Computed values

Q: What does HSE06 give for AgPdSr2 (space group P4/mmm)?
A: The B_0 is 32 GPa.

Task: estimate the PBEsol result for GaMgNi2 (space group P4/mmm) (fixed MgPt2Ga cell).
Answer: mean nearest-neighbour distance 2.713 Å and ⟨d⟩ from the Ni site to its 12 NNs 2.761 Å

Task: estimate the PET-OMat-S (machine-learned potential) result for La4SSe2Sn (space group I4/mmm).
Answer: Debye temperature from elastic wave velocities 243.9 K

Task: estimate the LDA result for Ge3Pb4Sn (space group R3m).
Answer: formation energy 0.24 eV atom⁻¹

Task: estimate the OFR2 result for CuMgTiZn (space group F-43m) (10 GPa).
Answer: calculated energy band gap 0.00 eV

Q: What does PBEsol+D3(BJ) give for Al3As2P (space group I-4m2)?
A: The harmonic mean of the directional hole effective masses is 0.276 m_e, the shear modulus (VRH average) is 41.39 GPa, the polycrystalline Young's modulus (Hill) is 106.2 GPa, the C11 is 145.8 GPa and the C12 is 36.16 GPa.

Q: What does SevenNet-0 (machine-learned potential) give for MgLaPdAg (space group R3m)?
A: The formation energy is -0.54 eV atom⁻¹.

In the lab, FLaS (P4/nmm) shows a band gap of 2.71 eV (powder, diffuse reflectance).
Task: estimate the GW (G₀W₀@r2SCAN) result for FLaS (space group R-3m).
Answer: calculated energy band gap 4.23 eV

Q: What does HSE06 give for CdTe4Zn3 (space group P-43m)?
A: The calculated energy band gap is 1.91 eV.

Task: estimate the LDA result for AgAuS2 (space group C2/m) (uniaxial strain ∥ [100]: +1%) (remark: without LO-TO splitting).
Answer: highest Γ-point phonon frequency 320 1/cm

Q: What does MACE-MPA-0 (machine-learned potential) give for CaGe4O9 (space group C2)?
A: The B_0 is 112 GPa.

Q: What does r2SCAN+D3(BJ) give for Bi2Sb2S3 (space group R-3m) (remark: without LO-TO splitting)?
A: The highest Γ-point phonon frequency is 251 1/cm.